First-principles data

When the (11-20) wurtzite aluminum nitride surface (space group P6_3mc) (7.8 Å thick film) is calculated with PBE, the E_vac − E_VBM is 5.66 eV. In the lab, AlN (P63mc) shows an ionisation energy of 9.5 eV (air-exposed epitaxial film, unchanged after sputter and anneal, synchrotron ARUPS).
We ran PBE+D3(BJ) on a sheet of Ga2TeSe (space group R3m) (1 layer) and found that its enthalpy of formation is -0.34 eV per atom.
We ran MACE-MPA-0 (machine-learned potential) on chromium incorporated on the molybdenum sublattice (next to 12 Co, 3 Mo and 1 Ta) in TaNbMo2Co8 (space group P3m1) (sublattice concentration 1/6) and found that its energy of substitution is 0.32 eV.
We ran PBEsol on the (11-20) VCoNiSi3 surface (space group R3m) (7.6 Å thick film) and found that its specific surface energy is 2.26 J m-2.
We ran LDA on the (11-20) NiCo2Ge2 surface (space group P3m1) (5.7 Å thick film) and found that its density of states within about 0.2 eV of the Fermi energy is 1.077 states/eV per atom.
When the (11-20) ScAlSb2 surface (space group R3m) (4.5 Å thick film) is calculated with PBE (remark: doubtful: the cells may differ in a second way, such as a distortion that only some of them made, so their differences needn't come from the stated change), the electron affinity is 3.97 eV.
We ran SCAN on K4AgAuSb2 (space group C2/m) and found that its hole eff. mass (directional harmonic avg.) is 1.276 mₑ.
When YScInN3 (space group P3m1) is calculated with PBE, the average volume per atom is 13.1 A^3/atom.
When Cd2MgZnSe4 (space group Pm) is calculated with r2SCAN (remark: doubtful: it includes the strain energy of another functional's geometry), the enthalpy of mixing ΔH_mix from the Pmc21 end members CdZnSe2 and CdMgSe2 is 4.122 meV atom⁻¹.
When arsenic incorporated on the silicon sublattice (site 5 of 6) in Ge2Si3 (space group R3m) (sublattice concentration 1/24) is calculated with LDA (remark: doubtful: it includes the strain energy of another functional's geometry), the energy of substitution is 0.44 eV.
When the (11-20) LaAuO2 surface (space group R-3m) (5.8 Å thick film) is calculated with HSE03, the calculated E_gap is 2.86 eV.
When neutral germanium on the silicon site (site 1 of 2) in GeSi5N8 (space group I-4) (28-atom simulation cell, with respect to the elemental phases) is calculated with PBE, the energy of formation is 2.46 eV.
We ran r²SCAN+D3(BJ) on In6Se5S (space group Cm) and found that its mean spacing of neighbouring layers is 8.398 Å.
When the (010) surface of beta-Ga2Se3 (space group Cc) (12.0 Å film) is calculated with PBE, the average nearest-neighbor distance ⟨dNN⟩ is 2.401 Å, the geometric slab thickness excluding atomic radii is 10.34 Å and the shortest nearest-neighbor distance is 2.343 Å.
When MoSTe (space group P3m1) is calculated with r²SCAN+rVV10 (remark: doubtful: it includes the strain energy of another functional's geometry), the enthalpy of formation is -0.60 eV per atom.
We ran HSE06 on the (010) face of PbTe (lead telluride) (space group P6_3/mmc) (11.6 Å thick film) and found that its calculated E_gap is 0.79 eV. Measurements on bulk PbTe (rock-salt, Fm-3m) find a band gap of 0.3 eV.
When InGa2PAs2 (space group Imm2) is calculated with HSE06, the calculated E_gap is 1.09 eV.
We ran PBEsol on Ga2CO (space group R3m) and found that its B0 is 144 GPa.
We ran PBEsol on a neutral molybdenum vacancy defect in WMoO4 (space group P-6m2) (24 atoms per supercell) (remark: doubtful) and found that its M_tot per cell is 0.102 μ_B and its maximum spin magnetic moment on a single atom is 0.025 μ_B.
When a neutral strontium vacancy defect in SrRh2 (space group Fd-3m) (strontium-rich, 24 atoms/cell) is calculated with r2SCAN (remark: doubtful), the energy of formation is 2.89 eV.
We ran HSE06@PBE on alpha-quartz silica (space group P3_121) and found that its calculated E_gap is 7.59 eV. When it is measured, the optical gap is 8.5 eV (the onset of absorption, not the exciton's peak, at 80 K, by optical absorption, on a single crystal).
We ran optB88-vdW on BiSbTe3 (space group R-3m) (remark: doubtful: it includes the strain energy of another functional's geometry) and found that its enthalpy of formation is -0.16 eV per atom.
We ran PBE+D3(BJ) on silicon incorporated on the gallium sublattice in 2H β-gallium selenide (-0.8% biaxial strain in the (0001) plane, 1/16 doping) and found that its unit-cell edge length a is 3.737 Å, its cell parameter along the c axis is 16.00 Å, its average nearest-neighbor distance at the 4-coordinate dopant site is 2.390 Å and its per-atom volume change ΔV/V0 is -0.975 %.
We ran vdW-DF-C09 on neutral molybdenum on the selenium site in MoSeTe (space group P-3m1) (+1.2% biaxial strain in the (0001) plane of the ordered structure, 24-atom supercell, referenced to the pure elements) (remark: doubtful: it includes the strain energy of another functional's geometry) and found that its energy of formation is 4.78 eV.